We ran r2SCAN+rVV10 on orthorhombic KInSb4 (Fdd2) and found that its volume is 33.8 Å³ per atom. When hexagonal Ba4Al8O15 (P6_322) (element: O) is calculated with HSE06, with a core hole and no reference, the mean O 1s binding energy with a core hole in HSE06 is 529.14 eV. We ran hybrid DFT (HSE06) on tetragonal ordered Cd0.5Zn0.5Se (I-42d) and found that its calculated band gap is 1.83 eV. Measurements on Cd0.5Zn0.5Se (alloy, F-43m) find a band gap of 2.1 eV (experimental value quoted from Adachi's 2009 compilation). When Ca2H2Te (I4/mmm) is calculated with hybrid DFT (HSE06), the calculated band gap is 1.85 eV. We ran DFT (r2SCAN) on the (331) surface of TaNbRe2 (Fm-3m) and found that its work function is 4.30 eV. We ran DFT (r2SCAN) on tetragonal Zr2Al5Si (P-4m2) (spin-orbit: if heavy) and found that its resistivity at 300 K of a square wire 8 nm wide in r2SCAN, with any correction for spin-orbit coupling is 46.9 μΩ cm. When the (20-1) surface of PdSiS3 (C2/m) is calculated with r2SCAN+rVV10, the surface energy is 0.17 J/m². When orthorhombic BaHo2PdO5 (Pnma) is calculated with DFT (r2SCAN), the shear modulus is 61.8 GPa and the Young's modulus is 159 GPa. When SrSiO3 (Pm-3m) is calculated with perturbation theory for phonon-assisted absorption (PBEsol, moved to HSE06's band edges), the phonon-assisted absorption coefficient 0.2 eV above the gap at 10 K is 95.2 per cm and the phonon-assisted absorption coefficient just above the gap is 135.2 per cm. When orthorhombic Mg2ZnSe2S (Cmc2_1) is calculated with hybrid DFT (HSE06), the energy of formation is -1.27 eV per atom. When trigonal Ca4SnTe5 (P-3m1) is calculated with DFT (r2SCAN), the volume is 32.8 Å³ per atom. When CdTaNbO6 (P3) is calculated with DFT (r2SCAN), the volume is 12.8 Å³ per atom. We ran DFT (r2SCAN) on rhombohedral Ti4N3 (R-3m) and found that its density is 5.16 g/cm³, its energy above competing phases is 21 meV/atom and its states at Fermi level is 0.50 per eV per atom. We ran DFT-PBEsol on HoScMg (Pnma) and found that its shear modulus is 23 GPa and its Young's modulus is 58 GPa. When trigonal Li2ThP2 (P-3m1) (temperature: 300, grain: 50) is calculated with r2SCAN+rVV10, the lattice thermal conductivity along c at 300 K by the Boltzmann equation in r2SCAN is 6.29 W/(m K) and the share of the lattice thermal conductivity in r2SCAN with dispersion forces at 300 K that is left in grains of 50 nm is 43 %. When a (112)-oriented triclinic Tb4Hf3O12 surface (P-1) is calculated with DFT (r2SCAN) (remark: 4f levels left out), the ionization potential is 6.25 eV. We ran DFT (r2SCAN) on monoclinic Na2AgAuSe2 (C2/m) (remark: without LO-TO splitting) and found that its top optical phonon is 238 cm⁻¹. When Zn3TeO6 (Ia-3) is calculated with DFT (r2SCAN), the bulk modulus is 158 GPa. We ran DFT (r2SCAN) on YFe3RhAs12 (R-3) and found that its bulk modulus is 130 GPa. When Ir8ZnAl7 (Pm-3m) is calculated with DFT (r2SCAN), the net moment is 0.00 μB per atom. When a (001)-oriented tetragonal ReOsAl surface (I4mm) is calculated with DFT (r2SCAN), the surface energy is 2.65 J/m². When tetragonal NbMo2 (I4/mmm) is calculated with phonons alone in PBEsol, at 300 K, the mean free path of electrons at 300 K is 18.2 nm. We ran the free ion's multiplets on PrIr2Si2 (I4/mmm) and found that its free f ion's effective moment at 300 K is 3.6 μB. We ran r2SCAN+rVV10 on Nb2O3F3 (P-3m1) and found that its highest plasma frequency of any direction is 2.27 eV.